1. Cr5NiS8 (P-1, No. 2): PET-OMat-S (machine-learned potential) (remark: not the ground state) volume 16.2 Å³/atom
2. PdAuSb2 (P-3m1, No. 164): DFT (PBEsol) volume 21.7 Å³/atom
3. La2RuIr3 (P6_3/mmc, No. 194): DFT (PBEsol) volume 18.5 Å³/atom
4. PdIn3 (Cmcm, No. 63): N12 (remark: doubtful: it relaxed to a cell whose proportions differ from the given one's by over 8%) volume 21.2 Å³/atom
5. C40 niobium disilicide (P6_422, No. 181): r2SCAN meta-GGA volume 14.6 Å³/atom [lab value: volume 14.60 Å³/atom (diffraction)]
6. Cd2ZnS3 (Pmn2_1, No. 31): Stillinger-Weber (force field) volume 23.1 Å³/atom
7. LuPd2Si (Pnma): SevenNet-l3i5 (machine-learned potential) volume 17.2 Å³/atom
8. Ti3Ni2Al (P4/mmm): r2SCAN meta-GGA volume 14.3 Å³/atom
9. Ca2Mg3InZn8 (P-4m2, No. 115): DFT (PBEsol) volume 18.6 Å³/atom
10. MnAu2Zn (Fm-3m, No. 225): DFT (PBEsol) volume 15.4 Å³/atom
11. Sr4S3 (R-3m, No. 166): r2SCAN meta-GGA volume 31.6 Å³/atom
12. CaPd2Au4 (I4/mmm, No. 139): MACE-MPA-0 (machine-learned potential) volume 19.2 Å³/atom